DFT results

1. orthorhombic KV4O10 [Cmcm]: optB86b-vdW lattice parameter along the a axis 3.665 Å, length of lattice vector b 11.460 Å, c lattice constant 18.876 Å; vs expt.: a = 3.678, b = 11.612, c = 18.633 Å (diffraction, on the paper's own axes)
2. orthorhombic BaSn2S5 [Pccn]: PBE lattice parameter along the a axis 6.747 Å, length of lattice vector b 10.835 Å, c lattice constant 11.681 Å; vs expt.: a = 6.674, b = 10.607, c = 11.394 Å (293 K, diffraction, on the paper's own axes)
3. indium(III) phosphide: vdW-DF3-opt2 lattice parameter along the a axis 5.917 Å; vs expt.: a = 5.87 Å (300 K)
4. hexagonal iron germanide: r²SCAN+D3 lattice parameter along the a axis 4.956 Å, c lattice constant 4.067 Å; vs expt.: a = 5.002, c = 4.055 Å (hexagonal B35 (CoSn type))
5. AlB2-type uranium diboride: BLYP lattice parameter along the a axis 3.124 Å, c lattice constant 4.123 Å; vs expt.: a = 3.136, c = 3.988 Å (AlB2 type)
6. monoclinic gold monoselenide [C2/m]: r²SCAN+D4 lattice parameter along the a axis 8.493 Å, length of lattice vector b 3.685 Å, c lattice constant 6.354 Å, lattice angle β 105.29 deg; vs expt.: a = 8.355, b = 3.663, c = 6.262 Å (X-ray diffraction, on the paper's own axes)
7. cubic platinum diarsenide [Pa-3]: r²SCAN+rVV10 lattice parameter along the a axis 5.990 Å; vs expt.: a = 5.94 Å (sperrylite, pyrite type, X-ray diffraction)
8. indium(III) nitride: HSEsol lattice parameter along the a axis 3.511 Å, c lattice constant 5.658 Å; vs expt.: a = 3.533, c = 5.692 Å
9. C11b Hf2Cu: r²SCAN0 lattice parameter along the a axis 3.165 Å, c lattice constant 11.271 Å; vs expt.: a = 3.17, c = 11.133 Å (X-ray powder diffraction)
10. benitoite-type BaTiSi3O9: r²SCAN lattice parameter along the a axis 6.653 Å, c lattice constant 9.797 Å; vs expt.: a = 6.6, c = 9.71 Å (benitoite)
11. cubic strontium fluoride [Fm-3m]: optB88-vdW lattice parameter along the a axis 5.815 Å; vs expt.: a = 5.8 Å
12. rock salt zirconium monocarbide: revPBE+D3 lattice parameter along the a axis 4.658 Å; vs expt.: a = 4.685 Å
13. LiMgPO4 [Pnma]: PBE0 lattice parameter along the a axis 10.142 Å, length of lattice vector b 5.901 Å, c lattice constant 4.680 Å; vs expt.: a = 10.147, b = 5.909, c = 4.692 Å (diffraction, on the paper's own axes)
14. eulytite-type BGO: PBEsol lattice parameter along the a axis 10.501 Å; vs expt.: a = 10.524 Å (diffraction)
15. trigonal sodium sulphite [P-3]: r²SCAN+rVV10 lattice parameter along the a axis 5.426 Å, c lattice constant 5.987 Å; vs expt.: a = 5.451, c = 6.152 Å (hexagonal)
16. orthorhombic manganese(II) orthosilicate [Pnma]: HSE06 lattice parameter along the a axis 10.609 Å, length of lattice vector b 6.261 Å, c lattice constant 4.893 Å; vs expt.: a = 10.601 Å (polycrystal, X-ray diffraction, on the paper's own axes)